PBEsol gives Nb3Be2Ge2 (space group Immm, orthorhombic) an atomic volume of 13.9 A^3/atom. r²SCAN gives Li2Ba4SrGa2P4H2S2 (space group Imm2, orthorhombic) an atomic volume of 21.9 A^3/atom. PBEsol gives RhCuSi (space group Pnma) an atomic volume of 13.1 A^3/atom. vdW-DF-cx predicts that W2Os2N (space group R-3m, rhombohedral) has an atomic volume of 12.8 A^3/atom. B3LYP gives CaGe3Se4 (space group R3, rhombohedral) an atomic volume of 27.9 A^3/atom. r²SCAN predicts that In2BiTe (space group P4/mmm, tetragonal) has an atomic volume of 30.4 A^3/atom. rev-vdW-DF2 gives rhombohedral antimony selenide an atomic volume of 27.2 A^3/atom. In experiments on Sb2Se3 (Pnma), the volume is 27.09 Å³/atom (diffraction). r²SCAN gives Bi5Al2O12 (space group C2/m, monoclinic) an atomic volume of 13.2 A^3/atom. HSEsol predicts that MgZnP4 (space group P41) has an atomic volume of 21.0 A^3/atom. r²SCAN predicts that Mo3Tc2Si3 (space group I4/m, tetragonal) has an atomic volume of 13.8 A^3/atom. r²SCAN predicts that B2 WMo (space group Pm-3m) has an atomic volume of 15.8 A^3/atom. r²SCAN predicts that Ca2SnSiO4I2 (space group P-1, triclinic) has an atomic volume of 22.2 A^3/atom. r²SCAN gives Sm3Pd4As4 (space group Immm, orthorhombic) an atomic volume of 19.4 A^3/atom. r²SCAN predicts that GeSi2O6 (space group P212121, orthorhombic) has an atomic volume of 14.4 A^3/atom. r²SCAN gives Ho5Al4 (space group P63/mcm, hexagonal) an atomic volume of 24.5 A^3/atom. r²SCAN predicts that Be2GaN (space group P63/mmc, hexagonal) has an atomic volume of 10.0 A^3/atom. r2SCAN+rVV10 predicts that GeMo4Se8 (space group F-43m, cubic) has an atomic volume of 20.4 A^3/atom. r²SCAN predicts that SrFe2S3 (space group Pmc21, orthorhombic) has an atomic volume of 21.4 A^3/atom. r²SCAN predicts that LuSn3 (space group Cmcm) has an atomic volume of 25.7 A^3/atom. r2SCAN+U predicts that UWO6 (space group P21/c, monoclinic) has an atomic volume of 16.5 A^3/atom. r²SCAN predicts that Ba2Pd (space group P63/mmc) has an atomic volume of 45.5 A^3/atom. r²SCAN gives BiHgZnBF4 (space group C2) an atomic volume of 22.2 A^3/atom. r2SCAN+rVV10 gives Cs2BeGeTe4 (space group Fddd, orthorhombic) an atomic volume of 38.8 A^3/atom. r²SCAN predicts that Rb3C6F2 (space group P-3m1, trigonal) has an atomic volume of 16.8 A^3/atom.